Simulation summary

Formula  Space group  Theory  Remark  Result  lab value
LaOs₂  P6₃/mmc, No. 194  HSE06+D3  -  volume 18.2 Å³ per atom  LaOs2 (Fd-3m): volume = 19.29 Å³/atom (diffraction)
tetragonal AuBr₃Cs perovskite  I4/mmm, No. 139  SCAN  -  cell parameter a 7.770 angstrom; length of lattice vector c 11.412 angstrom  a = 7.787 Å (tetragonal distorted perovskite, single crystal, 298 K, single-crystal X-ray diffraction)
BiO(IO3)  Pca21  B3LYP  -  volume 16.3 Å³ per atom  volume = 14.96 Å³/atom (296 K, diffraction)
antifluorite ORb₂  Fm3̄m, No. 225  vdW-DF-cx  -  ΔEf -1.04 eV/atom  formation enthalpy = -78.9 kcal/mol (marked doubtful in source)
AlLa  Cmcm, No. 63  MS2  -  ΔEf -0.44 eV/atom  -
Zr5Pb3  P63/mcm  PBE0  -  cell parameter a 8.589 angstrom; length of lattice vector c 5.837 angstrom  a = 8.529, c = 5.864 Å (D8_8)
EuP₂Zn₂  P3̄m1, No. 164  HSEsol  -  θD 361 K  -
HoMnO₃  P6₃cm, No. 185  r2SCAN+D3  -  bulk modulus K 177 GPa  -
chalcopyrite InLiTe₂  -  r2SCANh  -  computed smallest direct band-gap energy Eg,dir 2.44 eV  band gap = 1.46 eV (chalcopyrite)
γ-CuI  -  r2SCAN+D3  -  ΔEf -0.15 eV/atom  formation enthalpy = -67.8 kJ/mol (298.15 K)
Ge₂Os  C2/m, No. 12  r2SCAN+rVV10  -  cell parameter a 8.975 angstrom; b 3.100 angstrom; length of lattice vector c 7.689 angstrom; beta 119.19 °  -
AlB2-type B₂Hf  -  rVV10  -  volume 10.1 Å³ per atom  volume = 9.90 Å³/atom (diffraction)
EuKPSe₄  P2₁/m, No. 11  BLYP  -  spin contribution to the Eu magnetic moment 6.80 Bohr magnetons  -
rock-salt PbSe  Fm3̄m, No. 225  rVV10  -  cell parameter a 6.251 angstrom  a = 6.124 Å (cubic, 299 K)
post-perovskite CaIrO₃  -  r2SCAN+rVV10  -  G (polycrystalline average) 84.7 GPa; E_iso 221 GPa; Poisson coefficient ν in the isotropic approximation 0.302; c11 425 GPa; c12 107 GPa; c13 82.8 GPa  -
CsCl-type ITl  Pm3̄m, No. 221  r2SCAN+rVV10, corrected for spin-orbit coupling  -  ΔEf -0.63 eV/atom  ITl (Cmcm): formation enthalpy = -124.2 kJ/mol (298 K)
thenardite-type Cd₂O₄Si  -  MS2  -  cell parameter a 5.990 angstrom; b 9.821 angstrom; length of lattice vector c 11.864 angstrom  a = 6.011 Å (single crystal, single-crystal X-ray diffraction, on the paper's own axes)
CsCl-type CsI  -  r2SCANh  -  TO(Γ) frequency 55.9 cm^-1  zone-centre TO phonon = 64 cm⁻¹
orthorhombic Ba₂O₄Si  Pnma, No. 62  r2SCAN+rVV10  -  computed VBM–CBM gap 5.41 eV  -
schreibersite (Fe₃P)  -  revPBE  -  G (polycrystalline average) 66.7 GPa; E_iso 177 GPa; Poisson coefficient ν in the isotropic approximation 0.325; c11 221 GPa; c12 152 GPa; c13 126 GPa  -
rutile CoF₂  -  revPBE  in its own antiferromagnetic order  net spin moment 0.00 μB/atom  -
orthorhombic perovskite O₃SrZr  Pnma, No. 62  rev-vdW-DF2  -  ΔEf -3.51 eV/atom  formation enthalpy = -1768 kJ/mol, or -3.664 eV/atom (orthorhombic perovskite, powder, 298.15 K, emf third-law analysis combined with binary oxide data)
Al₂Fe₃Si₄  Cmcm, No. 63  rev-vdW-DF2  -  volume 12.4 Å³ per atom  volume = 12.81 Å³/atom (293 K, diffraction)
bixbyite Dy₂O₃  -  optB88-vdW  -  ΔEf -3.86 eV/atom  formation enthalpy = -1863.6 kJ/mol